DFT results

| formula | symmetry | case | functional | remark | result | expt. |
|---|---|---|---|---|---|---|
| hexagonal GeSi | P-6m2 | - | PET-OMAD-S (machine-learned potential) | - | mean atomic volume 21.2 A^3/atom | - |
| trigonal As5In6P | P3m1 | - | DFT (PBEsol) | - | elastic stiffness constant C44 23.12 GPa; ν_VRH 0.301; calculated Vickers hardness (empirical relation) 3.960 GPa; longitudinal wave speed c_L in a polycrystal 4.110 km s⁻¹; shear sound speed (polycrystalline) 2.194 km s⁻¹; Debye temperature from elastic constants 240.9 K | - |
| tetragonal hafnium lead germanide HfPb4Ge5 | I-4 | - | DFT (PBEsol) | - | mean atomic volume 30.8 A^3/atom | - |
| Ta | Im-3m | - | PET-OMat-S (machine-learned potential) | - | mean atomic volume 18.2 A^3/atom | volume 18.06 Å³/atom (diffraction) |
| 1T-HfS2 | P-3m1 | - | r2SCAN+rVV10 | - | mean atomic volume 22.4 A^3/atom | - |
| orthorhombic CoFePt2Ni4 intermetallic | Pmmm | - | DFT (PBEsol) | doubtful: it includes the strain energy of another functional's geometry | enthalpy of formation -0.09 eV atom⁻¹ | - |
| trigonal CdSSeZn | P3m1 | -0.5% biaxial strain in the (0001) plane | DFT (PBEsol) | - | mean atomic volume 23.9 A^3/atom | - |
| Hf2SnGeO8 | Cmmm | - | r2SCAN meta-GGA | - | maximum distance from Hf to its first-shell neighbors 2.086 Å | - |
| orthorhombic zirconium vanadium hydride ZrVH3 | Cmcm | - | DFT (PBE) | - | a 3.552 Å; b-axis length 11.08 Å; c-axis length 4.496 Å; D_calc 5.449 g cm⁻³; mean nearest-neighbour (NN) spacing 1.861 Å | - |
| LiBi6Se8 | R-3 | - | GFN1-xTB (tight binding) | - | lowest zone-centre optic mode frequency (negative when imaginary) 39.85 cm-1 | - |
| cubic dilithium tungstate | Fd-3m | - | DFT (PBE) | - | enthalpy of formation -2.23 eV atom⁻¹ | Li2WO4 (R-3): formation enthalpy -1603 kJ/mol |
| orthorhombic La4N2Se3 | Pnnm | on the lattice of La4N2S3 | HSE06@PBE | - | calculated minimum direct band gap 2.318 eV | - |